Computed values

| compound | space group | system | experimental value | method | remark | result |
|---|---|---|---|---|---|---|
| Ge3Si3N8 | C2 | - | - | GGA-PBEsol | - | calculated smallest direct gap 3.034 eV |
| SiGe5N8 | Pm | -0.75% biaxial strain in the (010) plane | - | GGA-PBEsol | - | V/N 12.1 A^3/atom |
| Mo3TaN4 | R-3m | - | - | PW91 | - | calculated electronic band gap 0.00 eV |
| Nb2GeS | Imm2 | - | - | PW91 | - | average Fermi velocity 3.329 10⁵ m/s |
| RuHfCa2O6 | C2/m | - | - | GGA-PBE | - | D_calc 6.104 g/cm^3; mean nearest-neighbour (NN) spacing 2.081 angstrom; cell parameter a 9.598 angstrom; lattice parameter b 5.629 angstrom; unit-cell edge length c 5.606 angstrom; conventional unit-cell parameter β 125.0 deg |
| Cu3Au-type Pt3Mn | - | - | - | GGA-PBEsol | doubtful | electronic DOS in a window of about ±0.2 eV centered on the Fermi energy 0.808 states/eV per atom; average Fermi velocity 3.873 10⁵ m/s |
| Al4Se3S | P3m1 | +1.5% biaxial strain in the (0001) plane | - | PBE0@PBE | - | calculated electronic band gap 2.50 eV |
| ilmenite-type ZnGeO3 | R-3 | - | - | r²SCAN | - | formation enthalpy -1.79 eV atom⁻¹ |
| Na3PS2Se2 | Fmm2 | - | - | HSE03 | - | calculated electronic band gap 2.36 eV |
| LaSc5GaN7 | Cm | - | - | DFT-LDA | - | calculated smallest direct gap 0.693 eV |
| YLuO3 | P3m1 | - | - | r²SCAN | - | hole effective mass (harmonic mean over directions) 0.874 m_e |
| zinc-blende InSb | F-43m | - | density 5.78 g/cm³ (cubic), a = 6.48 Å (300 K) | GGA-PBE | - | D_calc 5.397 g/cm^3; mean nearest-neighbour (NN) spacing 2.870 angstrom; cell parameter a 6.628 angstrom; average distance from the In site to its 4 nearest neighbors 2.870 angstrom |
| Ti2ZrHfO8 | P422 | - | - | PET-OMat-S (machine-learned potential) | - | V/N 10.7 A^3/atom |
| MnTi2O5 | Cmcm | - | - | PBE+U | - | V/N 12.2 A^3/atom |
| NbZr2N3 | P-3m1 | +2% biaxial strain in the (0001) plane, other dimensions held | - | DFT-LDA | - | electronic DOS in a window of about ±0.2 eV centered on the Fermi energy 0.384 states/eV per atom |
| FeBrCl | - | sheet, on the lattice of CuBrCl | - | HSE | - | magnetic moment 1.33 μB/atom |
| GaIn3Se3S | P3m1 | - | - | PET-OMat-S+D3(BJ) (machine-learned potential) | - | Hill-averaged shear modulus GH 15.82 GPa; aggregate Young's modulus Y (VRH) 40.12 GPa; C11 72.36 GPa; C12 24.30 GPa; C13 12.45 GPa; C33 36.06 GPa |
| Ge2SbGaTe5 | P3m1 | +1% biaxial strain in the (0001) plane | - | rev-vdW-DF2 | - | cell parameter a 4.237 angstrom; unit-cell edge length c 16.52 angstrom; D_calc 6.303 g/cm^3; mean nearest-neighbour (NN) spacing 2.937 angstrom; min. Ga–1NN distance 2.800 angstrom; longest Ga–X distance (X = first-shell neighbor) 3.098 angstrom |
| K10EuSn12 | I-43m | - | - | PBE+U | - | V/N 39.3 A^3/atom |
| IrAsI | - | two-dimensional crystal, -3% biaxial strain in its plane | - | DFT-LDA | doubtful | work function Φ 4.70 eV |
| MoW3O12 | I4mm | - | - | r²SCAN | doubtful | hole effective mass (harmonic mean over directions) 1.619 m_e |
| SnSiO4 | I41md | - | - | HSE06@PBE | - | calculated electronic band gap 4.39 eV |
| Ti2CN | P4/mmm | at 4 GPa | - | SevenNet-0 (machine-learned potential) | - | V/N 9.7 A^3/atom |
| HfSnO4 | I41/a | - | - | revTPSS | - | conduction-band effective mass 0.36 m_e |
| PbZn4Se5 | R3m | - | - | r2SCAN+rVV10+SOC | - | calculated electronic band gap 0.58 eV |
| HfTa3C2 | P63/mmc | - | - | MACE-MPA-0 (machine-learned potential) | - | C44 34.83 GPa; polycrystalline Poisson's ratio ν (Hill average) 0.392; aggregate compressional wave velocity VP 4.761 km/s; aggregate shear-wave velocity VS 2.007 km/s; Debye temperature from elastic wave velocities 278.6 K |
| CaCl2-type CaBr2 | Pnnm | - | - | GGA-PBEsol | - | static dielectric constant κ 7.5 |
| t-HfO2 | - | -3.6% biaxial strain in the (001) plane | unstrained HfO2 (monoclinic, P21/c): smallest direct gap 5.61 eV (powder, 300 K, diffuse reflectance) | HSE06@PBE | - | calculated smallest direct gap 6.556 eV |
| PdCo3Fe4 | Im-3m | - | - | DFT-LDA | - | formation enthalpy 0.15 eV atom⁻¹ |
| NiPdSi2 | Pmn21 | - | - | GGA-PBE | - | electronic DOS in a window of about ±0.2 eV centered on the Fermi energy 0.292 states/eV per atom |
| Cd3HgSeTe3 | R3m | - | - | GGA-PBEsol | - | cell parameter a 4.535 angstrom; unit-cell edge length c 44.36 angstrom; D_calc 6.302 g/cm^3; mean nearest-neighbour (NN) spacing 2.754 angstrom |
| WGeSi | Cm | +2.4% uniaxial strain along [100] | - | GGA-PBEsol | - | electronic DOS in a window of about ±0.2 eV centered on the Fermi energy 0.185 states/eV per atom; total energy per atom referenced to zero strain 10.19 meV per atom; longitudinal stress in uniaxial tension (+) or compression (−) 9.256 GPa |